First-principles data

We ran DFT (PBEsol) on RbLaIrO₄ (space group No. 107) and found that its DOS within ~0.2 eV of EF is 0.578 states/eV per atom.
In the lab, unstrained C (diamond, Fd-3m) shows a band gap of 5.3 eV (0 K). When carbon (space group No. 206) ((110) in-plane biaxial strain of +2.4%) is calculated with DFT-LDA, the theoretical bandgap energy is 2.58 eV.
We ran DFT (PBE) on rhombohedral BiAlO3 (space group R3c) (-1% biaxial strain in the (0001) plane) and found that its strain energy per atom is 2.789 meV atom⁻¹ and its average in-plane stress (tensile positive) is -3.960 GPa.
We ran r2SCAN meta-GGA on TaNbMo₂Al₁₂ (space group No. 47) ((001) in-plane biaxial strain of +3%) and found that its average volume per atom is 16.0 Å^3/atom.
As measured, unstrained Ag (P63/mmc) has a = 2.93, c = 4.79 Å (diffraction). As measured, unstrained Ag (phase not stated) has a density of 10.5 g/cm³ (293 K, cubic). We ran r2SCAN meta-GGA on hcp Ag (space group P63/mmc) (+0.75% biaxial strain in the (11-20) plane) and found that its lattice parameter along the a axis is 2.922 angstrom, its density is 10.23 g/cc and its strain component in the direction normal to (112̄0) is -0.683 %.
We ran DFT-LDA on MgSnSeTe (space group No. 123) (uniaxial [110] strain of -1.5%) and found that its average volume per atom is 25.6 Å^3/atom.
We ran DFT (PBEsol) on Ba2SrTi3O9 (space group Cmmm) (remark: doubtful) and found that its hole effective mass (harmonic mean over directions) is 1.132 m_0.
We ran DFT (PBEsol) on Mn2SSe (space group R-3m) and found that its lattice parameter along the a axis is 3.654 angstrom, its lattice parameter c is 17.73 angstrom, its density is 5.370 g/cc and its mean NN distance is 2.538 angstrom.